DFT results

ScPO4 (I-4) (+2.4% biaxial strain in the (001) plane) was studied in PET-OMAD-S (machine-learned potential), where its energy relative to the unstrained structure equals 3.881 meV/atom and its mean in-plane normal stress in the tension-positive convention equals 1.212 GPa.
Within r2SCAN, InPd2Sr2 (No. 15) is found to have an a-axis length of 10.46 angstrom, a length of lattice vector b of 6.049 angstrom, a unit cell dimension c of 8.354 angstrom, a density of 6.501 g/cm³, a mean nearest-neighbour distance of 2.939 angstrom and an interaxial angle β in the conventional cell of 103.7 deg. In experiments on it, a = 10.487, b = 6.035, c = 8.306 Å (Crystal structure determination, on the paper's own axes).
Within PET-OMAD-S (machine-learned potential), Pt3CaSrO8 (No. 160) (-1.6% [11-20] uniaxial strain) is found to have an energy relative to the unstrained structure of 1.533 meV/atom and an applied uniaxial stress (σ > 0 for tension) of -2.244 GPa.
Within WC, ordered MgSe0.5Te0.5 (No. 160) is found to have a bulk modulus B0 of 41 GPa.
Within r²SCAN+D3(BJ), monoclinic Se (No. 14) (-0.5% isotropic strain within the (001) plane) is found to have a d_max from Se to its first coordination shell of 2.358 angstrom.
PbSi7C8 (No. 156) (pressure: 8 GPa) was studied in LDA, where its a-axis length equals 3.100 angstrom, its unit cell dimension c equals 20.48 angstrom, its density equals 4.870 g/cm³, its mean nearest-neighbour distance equals 1.869 angstrom, its minimum distance from C to its nearest neighbors equals 1.801 angstrom and its d_max from C to its first coordination shell equals 1.891 angstrom.
Within PBE, Ta2NbTi2C5 (No. 160) (-1.5% isotropic strain within the (0001) plane) is found to have an a-axis length of 3.087 angstrom, a unit cell dimension c of 38.63 angstrom, a density of 9.542 g/cm³, a mean nearest-neighbour distance of 2.192 angstrom, a minimum distance from C to its nearest neighbors of 2.167 angstrom and a d_max from C to its first coordination shell of 2.223 angstrom.
Within PBE, PbGeSe2 (P4/mmm) is found to have a formation energy from the elements of -0.3 eV per atom.